At the DFT-PBEsol level, tetragonal BeCdSi2P4 (I-4, tetragonal) (pressurized to 12 GPa) shows a volume of 16.8 Å³/atom.
At the DFT (LDA) level, cubic YPtSn (F-43m, cubic) shows a density of states within about 0.2 eV of the Fermi level of 1.111 states/eV per atom and a mean Fermi velocity of 2.808 10⁵ m/s.
According to DFT-PBEsol, a sheet of MgCdCl4 has a lattice constant a of 3.705 Å, a lattice constant b of 12.89 Å, a mean distance to the nearest neighbour of 2.536 Å, a height between the outermost atoms of 2.932 Å, a shortest distance from Cl to its first shell of neighbours of 2.485 Å and a longest distance from Cl to its first shell of neighbours of 2.643 Å.
At the DFT-PBE level, B2 NbRu shows a volume of 16.0 Å³/atom. Measurements on it find a volume of 16.14 Å³/atom (diffraction).
At the PET-OMat-S (machine-learned potential) level, γ-phosphorus(V) nitride shows a volume of 9.7 Å³/atom. In the lab, it shows a volume of 9.25 Å³/atom (diffraction).
At the PBE+U level, orthorhombic LiPVO4 (Cmcm, orthorhombic) shows a largest spin moment on one atom of 2.710 μB.
At the rigid-ion Morse (force field) level, h-magnesium monoxide (remark: without LO-TO splitting) shows a highest zone-center phonon of 616 cm-1. Experiment gives MgO (rocksalt, Fm-3m) a highest zone-centre phonon of 396 cm⁻¹ (single crystal, 300 K, infrared spectroscopic ellipsometry).
At the MACE-MPA-0 (machine-learned potential) level, tetragonal SrSnN2 (P4/nmm, tetragonal) shows a volume of 16.9 Å³/atom.
At the r²SCAN+rVV10 level, a freestanding sheet of ordered Hf0.5Zr0.5SnSe4 (same cell size and shape as HfZrSn2S8) shows an electron affinity of 5.08 eV.
According to mBJ, tetragonal CsAgO (I4/mmm, tetragonal) (relaxed from I4/m) has a calculated band gap of 2.59 eV.
According to DFT (LDA), trigonal Sc2Ge2Se5 (P-3m1, trigonal) has a volume of 22.0 Å³/atom.
According to DFT-PBEsol, cubic ordered Na1.5Li0.5O (Pn-3m, cubic) has a formation energy of -1.31 eV/atom.